Computed values

Ba3Mg2Cu2As4 in P-3m1 by PBE0 → computed VBM–CBM gap 1.52 eV
Ba$_3$BeN$_2$O in P4/mmm by MS1 (remark: doubtful) → hole conductivity effective mass (directional harmonic mean) 0.908 m₀
NbWRu6Si4 in I4/mmm, at 6 GPa by HSE (remark: without LO-TO splitting) → highest-frequency Γ mode without LO–TO splitting 449 cm^-1
Cu$_2$ZnIn$_2$Se$_5$ in Cm by r²SCAN → formation energy -0.60 eV atom⁻¹
In$_2$CuGa$_3$O$_6$ in C2/m, +3% (001) biaxial strain by GGA-PBEsol → N(E) within ~0.4 eV of E$_F$ 0.208 states/eV per atom, ΔE vs. the undeformed cell 18.11 meV per atom, mean in-plane stress σ$_∥$ (positive = tensile) 7.503 GPa
GaAl$_2$NP$_2$ in P3m1 by GGA-PBEsol → formation energy -0.47 eV atom⁻¹
MoNiSi in Imma by DFT-LDA (remark: doubtful: it includes the strain energy of another functional's geometry) → formation energy -0.55 eV atom⁻¹
Ga2Al2PAs3 in Amm2 by PET-OMat-S (machine-learned potential) → volume 22.9 A^3/atom
PbRu2O6 in P-31m by HSE → volume 13.3 A^3/atom
BaCu$_4$P$_2$ in R-3m by MACE-MPA-0 (machine-learned potential) → formation energy -0.37 eV atom⁻¹
SnGeSeTe in P21/m, -1% uniaxial strain along [010] by AK13 → computed min. direct gap 0.915 eV
Ga3Al2PSb4 in R3m by GGA-PBEsol → formation energy -0.13 eV atom⁻¹
ScNb$_2$Si$_2$ in P4/mbm by GGA-PBEsol → formation energy -0.79 eV atom⁻¹
LiFeF$_6$ in P312 by r²SCAN (remark: without LO-TO splitting) → highest-frequency Γ mode without LO–TO splitting 683 cm^-1
CoLi$_7$ in I4/mmm by GGA-PBEsol → formation energy 0.20 eV atom⁻¹
Pb2SnGeP4 in I-4 by PET-MAD-S 1.6 (machine-learned potential) (remark: without LO-TO splitting) → highest-frequency Γ mode without LO–TO splitting 345 cm^-1
EuCuGe3 in I4mm by r²SCAN → volume 19.3 A^3/atom
CoNi$_2$Mn in R-3m by GGA-PBEsol → stiffness matrix element C12 185.3 GPa, stiffness matrix element C13 127.5 GPa, stiffness matrix element C33 477.2 GPa, stiffness matrix element C44 116.3 GPa, maximum local spin moment 1.580 μ_B, Poisson's ratio (Hill) 0.285
CsBr$_2$ in C2/m by HLE16 → ε$_∞$ (isotropic average) 3.126, isotropically averaged refractive index n(λ → ∞) 1.768
cubic strontium dichloride, -4.5% (001) biaxial strain by PET-MAD-S 1.6+D3(BJ) (machine-learned potential) → volume 26.3 A^3/atom; vs measured: unstrained SrCl2 (Fm-3m): volume = 28.30 Å³/atom (diffraction)
MgZn2S3 in P3m1, on the lattice of MgCd2S3 by PET-OMAD-S (machine-learned potential) → min. optical phonon freq. at Γ (imag. as negative) 41.46 cm^-1
K$_2$PbSTe in P2$_1$/m by GGA-PBEsol → volume 38.0 A^3/atom
monoclinic wolframite scandium orthoniobate, -1% axial strain in the [001] direction by r²SCAN → static dielectric constant ε$_0$ 24.4
LuNbSe$_4$ in P2/c by BEEF-vdW → electron effective mass m* 1.18 m₀
Sr3Sc2Au2O5Se2 in I4/mmm by r2SCAN+D3(BJ) → volume 16.8 A^3/atom
ordered LiMg$_{0.5}$Hg$_{0.5}$N in R3m by r²SCAN → formation energy -0.26 eV atom⁻¹
Na$_3$LuBr$_6$ in R3 by r2SCAN+SOC → volume 30.2 A^3/atom
CsAgPbF$_6$ in P312, at the lattice parameters of CsNaPbF$_6$ by r²SCAN → min. optical phonon freq. at Γ (imag. as negative) -32.92 cm^-1, ε$_∞$ (isotropic average) 2.232, isotropically averaged refractive index n(λ → ∞) 1.494
Au4SnSb in P4/mmm by GGA-PBEsol → N(E) within ~0.2 eV of E$_F$ 0.304 states/eV per atom
Pb$_6$HgS$_6$Se in R3m by GGA-PBEsol (remark: without LO-TO splitting) → highest-frequency Γ mode without LO–TO splitting 243 cm^-1
NaBaAgSnS$_4$ in I-4, at a pressure of 3 GPa by GGA-PBEsol → static dielectric constant ε$_0$ 12.1
HfSi$_2$GeO$_8$ in Cmm2, at a pressure of 3 GPa by DD-r2SCANH → computed min. direct gap 6.020 eV